Simulation summary

| formula | symmetry | case | method | remark | atomic volume [Å3/atom] | experiment |
|---|---|---|---|---|---|---|
| cubic HfNi4Hg | F-43m | - | r²SCAN+rVV10 | - | 13 | - |
| mitrofanovite Pt3Te4 | - | - | SOGGA | - | 23 | volume 23.21 Å³/atom (diffraction) |
| rhombohedral Ta8Co3NiAl12 | R-3m | under an applied pressure of 2.5 GPa | EAM (force field) | doubtful: it relaxed to a cell whose proportions differ from the given one's by over 8% | 16 | - |
| Ag4InGa | Cmcm | -1% biaxial strain in the (100) plane | PBEsol | - | 17 | - |
| P2S2Te | I4/mmm | - | r2SCAN | - | 20 | - |
| monoclinic Y5Ge2O12 | C2/m | -1.2% [100] uniaxial strain | r2SCAN | - | 13 | - |
| Ca3Fe2O5Br2 | I4/mmm | -1.5% biaxial strain in the (001) plane | rev-vdW-DF2 | - | 15 | - |
| cubic Cs2SiH6 | Fm-3m | -1% [001] uniaxial strain | GAM | - | 18 | - |
| trigonal AgCuCl6 | P312 | - | PBEsol | - | 20 | - |
| monoclinic Rb2Li2ZrS4 | P2 | C222-ordered, unlike-pair fraction 100% | PBEsol | - | 26 | - |
| trigonal CrMo3C2N2 | P3m1 | - | HISS+SOC | - | 9 | - |
| C4H6N4O3Se2 | P-1 | -1.6% biaxial strain in the (100) plane | r²SCAN+D3(BJ)-ATM | - | 11 | - |
| orthorhombic V11Mo | Immm | +1.5% [010] uniaxial strain | PBEsol | - | 13 | - |
| rhombohedral ZnAlSbSe | R3m | - | HSE06 | - | 26 | - |
| tetragonal KLuTe4 | P4/nbm | - | LDA+U | - | 31 | - |
| monoclinic CBr3F3Ge | C2/m | under an applied pressure of 1 GPa | PET-OMat-S+D3(BJ) (machine-learned potential) | - | 22 | - |
| rhombohedral BaLa2Co | R-3m | - | AM05 | - | 35 | - |
| SnGe3Se4 | I4/mmm | - | r2SCAN | - | 23 | - |
| tetragonal ZrSnSe2S2 | P-4 | (110) in-plane biaxial strain of +1.6% | SevenNet-0 (machine-learned potential) | - | 33 | - |
| Sc3Hf2NbIr6 | Cmmm | - | r2SCAN | - | 17 | - |
| rhombohedral KRuO3 | R-3 | (0001) in-plane biaxial strain of +4.5% | PBEsol | - | 15 | - |
| tetragonal VRuCoAl | P4mm | - | mBEEF | - | 12 | - |
| rhombohedral Pb4SnS2Se3 | R-3m | (0001) in-plane biaxial strain of -1% | PBEsol | - | 27 | - |
| tetragonal Sr2Sc2O5 | P4/mmm | -2% [100] uniaxial strain | vdW-DF2 | - | 15 | - |
| Pb3CdSe4 | Amm2 | at 4 GPa | GFN1-xTB (tight binding) | - | 24 | - |
| Cu3Au-type ZrPt3 | - | - | OFR2 | - | 16 | volume 15.88 Å³/atom (diffraction) |
| CsNa2Au3Sb2 | R-3m | - | PET-OMat-S (machine-learned potential) | - | 30 | - |
| NbRh4Al5 | P4/mmm | - | r2SCAN | - | 14 | - |
| wolframite indium tantalate | - | - | r2SCAN | - | 12 | volume 11.98 Å³/atom (diffraction) |
| orthorhombic Ti5Ni6Al | Immm | - | HSE06 | - | 13 | - |
| Rb4CsH5 | R-3m | - | r2SCAN | - | 28 | - |
| Sr2MgBr6 | C2/m | - | PET-MAD-S 1.6+D3(BJ) (machine-learned potential) | - | 29 | - |